Simulation summary

InGa2Al2As5 (010) surface (space group Imm2, No. 44), 6.1-Å-thick slab; PET-OMAD-S (machine-learned potential); surface energy 0.69 J/m2
rock-salt MnO (space group Fm-3m), (110) surface, 4.7 Å film; DFT (PBE) (remark: not the ground state); surface energy 1.11 J/m2
Zr2N (space group P42/mnm), Hf substituting for Zr, 1 in 16; DFT (PBEsol); substitution energy 0.03 eV
ordered WS1.5Se0.5 (space group Pm, No. 6), atomically thin sheet, 1 ML; PBE+D3(BJ); computed band gap 1.82 eV
dhcp aluminum, neutral point defect Vac_Al (site 2 of 2), 48 atoms/cell; DFT (PBE); density of states within about 0.4 eV of the Fermi level 0.407 states/eV per atom
tetragonal zirconia (100) surface, 5.4-Å-thick slab; DFT-LDA; computed smallest direct gap 2.490 eV; vs experiment: ZrO2 (tetragonal, P42/nmc): smallest direct gap = 5.87 eV (film, nanostructure, 5 nm layers in Al2O3 nanolaminate, Al2O3 absorption subtracted, optical transmission and reflection)
ordered ZnS0.25Se0.75 (11-20) surface (space group R3m, No. 160), 5.9-Å-thick slab; r2SCAN meta-GGA; electron affinity 3.54 eV
YCu (space group Pm-3m), (110) surface, 9.8 Å film; DFT (PBE); work function 3.22 eV
Zr4Se4Te3S, atomically thin sheet; DFT (PBEsol) (remark: doubtful); work function 4.99 eV
bcc iron (111) surface, 4.0-Å-thick slab; PBE+rVV10L; work function 4.00 eV; vs experiment: work function = 4.81 eV (bcc, single crystal, (111) face, photoemission)
ordered Mg0.75Zn0.25O (11-20) surface (space group R-3m, No. 166), 7.6-Å-thick slab; HSE06+D3(BJ)-ATM; computed smallest direct gap 2.736 eV
Mg3Au (0001) surface (space group P6_3/mmc, No. 194), 4.2-Å-thick slab; DFT (PBEsol); mean distance to the nearest neighbour 2.749 Å; distance between the film's outermost nuclei 2.816 Å; shortest distance between two atoms 2.682 Å
ordered Zr0.5Ti0.5O2 (space group I4_1/amd, No. 141); r2SCAN meta-GGA (remark: doubtful: it includes the strain energy of another functional's geometry); formation energy -3.47 eV/atom; vs experiment: ZrTiO4 (alloy, Pbcn): formation enthalpy = -2024 kJ/mol, or -3.496 eV/atom (298.15 K, oxide-melt solution calorimetry)
CsFe2SiAs (space group I4mm), (100) surface, 7.3 Å film; DFT (PBE); net magnetic moment 0.74 μB/atom
PtFeNi6 (space group Fm-3m, No. 225); DFT (PBEsol); density of states within about 0.4 eV of the Fermi level 1.174 states/eV per atom; spin polarisation near the Fermi level -56.18 %; largest spin moment on one atom 2.966 μB
TiGe2SiO8 (space group Pmmn, No. 59); PBEsol+U; mean electron effective mass 0.80 m_e